GGA-PBEsol run on K₂Na₂SeTe (No. 99) (remark: without LO-TO splitting) finished: highest Γ-point phonon frequency = 197 cm-1
PET-OMat-S (machine-learned potential) run on W₃Ag (No. 71) (remark: without LO-TO splitting) finished: highest Γ-point phonon frequency = 213 cm-1
BEEF-vdW run on Sr₂ScNbO₆ (No. 225) (remark: without LO-TO splitting) finished: highest Γ-point phonon frequency = 816 cm-1
HISS run on rock-salt ZrN (Fm-3m), +6.75% shear strain between [001] and [110] (remark: without LO-TO splitting) finished: highest Γ-point phonon frequency = 531 cm-1
MACE-MPA-0 (machine-learned potential) run on In₃AlP₂Sb₂ (No. 156) (remark: without LO-TO splitting) finished: highest Γ-point phonon frequency = 392 cm-1
LDA run on gamma-GaSe, +1% axial strain in the [11̄00] direction (remark: without LO-TO splitting) finished: highest Γ-point phonon frequency = 311 cm-1; vs experiment: unstrained GaSe (γ, R3m): highest zone-centre phonon 307.4 cm⁻¹ (single crystal, 298 K, A1 mode, Raman scattering)
rev-vdW-DF2 run on 1T-PdSe₂, at a pressure of 10 GPa (remark: without LO-TO splitting) finished: highest Γ-point phonon frequency = 241 cm-1; vs experiment: PdSe2 (orthorhombic puckered pentagonal layered, Pbca) at ambient pressure: highest zone-centre phonon 271.5 cm⁻¹ (300 K, Raman)
GGA-PBEsol run on GaAl2Sb3 (Imm2) (remark: without LO-TO splitting) finished: highest Γ-point phonon frequency = 313 cm-1
CAM-B3LYP run on MgPb₂S₃ (No. 156) (remark: without LO-TO splitting) finished: highest Γ-point phonon frequency = 379 cm-1
PET-MAD-S 1.6+D3(BJ) (machine-learned potential) run on ordered In₀.₅Al₀.₅Cl₃ (No. 5) (remark: without LO-TO splitting) finished: highest Γ-point phonon frequency = 374 cm-1
PET-MAD-S 1.6 (machine-learned potential) run on ZrTa₃Ge₂ (No. 107) (remark: without LO-TO splitting) finished: highest Γ-point phonon frequency = 265 cm-1
r2SCAN+D3(BJ) run on KAl₂BiO₆ (No. 146), at a pressure of 8 GPa (remark: without LO-TO splitting) finished: highest Γ-point phonon frequency = 802 cm-1
WC run on Y₂AsN (No. 123), at a pressure of 5 GPa (remark: without LO-TO splitting) finished: highest Γ-point phonon frequency = 314 cm-1
BEEF-vdW run on WC-type ZrSe (P-6m2) (remark: without LO-TO splitting) finished: highest Γ-point phonon frequency = 228 cm-1
PET-OMat-S (machine-learned potential) run on HfAu₂ (No. 139), keeping the TiAu₂ lattice (remark: without LO-TO splitting) finished: highest Γ-point phonon frequency = 164 cm-1
HSE run on TaNb₂Co₂Mo (No. 65), keeping the TaNb₂W₂Mo lattice (remark: without LO-TO splitting) finished: highest Γ-point phonon frequency = 222 cm-1
PET-MAD-S 1.6 (machine-learned potential) run on Na₂HgSnS₃Te (No. 8), keeping the Ag₂HgSnS₃Te lattice (remark: without LO-TO splitting) finished: highest Γ-point phonon frequency = 362 cm-1
HSE run on Zr₂TiCu (No. 123) (remark: without LO-TO splitting) finished: highest Γ-point phonon frequency = 244 cm-1
HSE run on MgTiCu₄In₂ (No. 123) (remark: without LO-TO splitting) finished: highest Γ-point phonon frequency = 246 cm-1
HSE06+D3(BJ) run on Cu₂SnCl₆ (No. 146), biaxially strained by +3% in the (0001) plane, cell otherwise fixed (remark: without LO-TO splitting) finished: highest Γ-point phonon frequency = 298 cm-1
HISS run on β-ZrSi (No. 63), +1.2% axial strain in the [010] direction (remark: without LO-TO splitting) finished: highest Γ-point phonon frequency = 412 cm-1
optB88-vdW run on KAuSe₂ (No. 127), (100)-plane biaxial strain: -3% (remark: without LO-TO splitting) finished: highest Γ-point phonon frequency = 225 cm-1; vs experiment: unstrained KAuSe2 (P4/mbm): highest zone-centre phonon 231 cm⁻¹ (far-infrared absorption)
HSE run on AgCu (Amm2) (remark: without LO-TO splitting) finished: highest Γ-point phonon frequency = 230 cm-1
MACE-MPA-0+D3(BJ) (machine-learned potential) run on HOF (P212121), at 3 GPa (remark: doubtful: it relaxed to a cell whose proportions differ from the given one's by over 8%; without LO-TO splitting) finished: highest Γ-point phonon frequency = 2924 cm-1